First-principles data

B2CS (I-42d) by phonons at Γ and the response to a field (r2SCAN) → static permittivity entered in the AMSET transport calculation 8.9, effective PO phonon energy ħω_PO 116 meV
HfPr3As2F7 (P-3) by r2SCAN → volume 16 Å³ per atom
ordered Ga0.2Al0.8As (P2_1), temperature: 300 by r2SCAN → κ_L along the highest-κ direction at 300 K (r2SCAN, BTE) 40.59 W/(m K), isotropic average of the lattice thermal conductivity tensor at 300 K without isotopic disorder (phonon Boltzmann equation, r2SCAN meta-GGA) 38.74 W/(m K), τ_4ph⁻¹/τ_tot⁻¹ for heat-carrying modes (r2SCAN-BTE, T = 300 K) 9.0 %, κ-weighted median phonon MFP (r2SCAN, BTE, 300 K) 388.3 nm, κ_L along a at 300 K (BTE, r2SCAN) 37.98 W/(m K), κ_lat,b (300 K, BTE, r2SCAN) 40.59 W/(m K)
3R-WSe2 (R3m) by r2SCAN+rVV10 → incompressibility 51 GPa [experimental value: WSe2 (P63/mmc): bulk modulus 72 GPa]
Be3SiP2Se2 (P-4m2) by HSE06 with spin-orbit coupling where it matters, over all directions → effective mass of electrons 0.37 m₀
Mg2NaKH2F4 (Immm) by PBE0 → volume 12 Å³ per atom
Cs2Rh2CuZnAs2S2 (P-4m2) by r2SCAN → formation energy from the elements -0.8 eV atom⁻¹
BeZn3Se4 (R3m) by r2SCAN → volume 21 Å³ per atom
D1a Ni4W, compare: elements by RPBE → volume calculated with the RPBE functional 12.00 Å³ per atom, RPBE formation energy -0.097 eV atom⁻¹ [experimental value: volume 11.67 Å³/atom (diffraction)]
BeLi (Fd-3m) by r2SCAN → room-temperature resistivity 8 uOhm cm
Pb3BiAuS5 (Cm) by rev-vdW-DF2 → volume 27 Å³ per atom
Ga3In8AuCs8 (R-3c), temperature: 300 by Boltzmann equation in r2SCAN → lattice thermal conductivity (κ_xx + κ_yy + κ_zz)/3 at 300 K in r2SCAN 0.23 W/(m K), κ_lat along the lowest-conductivity axis (T = 300 K, BTE, r²SCAN) 0.22 W/(m K), ratio of maximum to minimum directional lattice thermal conductivity at 300 K from the Boltzmann transport equation with the r2SCAN functional 1.06, average frequency-normalised phonon linewidth at 300 K (Boltzmann transport, r2SCAN) 6.40 %, proportion of κ_L due to wave-like phonon tunnelling at 300 K (Boltzmann equation, r2SCAN) 35.96 %
Bi6Ba5KO18 (P3) by r2SCAN → volume 16 Å³ per atom
GePO3N (P1) by r2SCAN → incompressibility 40 GPa
Zr9YO20 (P1) by an independent-particle absorption spectrum (r2SCAN, shifted to HSE06's gap) → zero-frequency birefringence at the independent-particle level 0.083, spread in the absorption edge across light polarizations 0.04 eV, zero-frequency IPA refractive index n(0) 2.20, electronic contribution to the relative permittivity at the independent-particle level 4.85, maximum theoretical power conversion efficiency (PCE) of a solar absorber layer 100 nm thick 12.1 %, calculated offset of the absorption edge above E_g 0.04 eV
zinc-blende ZnSe(100) (F-43m) by r2SCAN+rVV10 → surface energy 0.7 J/m2 [experimental value: ZnSe (F-43m): surface energy 0.6 J/m² ((110) face, fracture energy, fracture experiments)]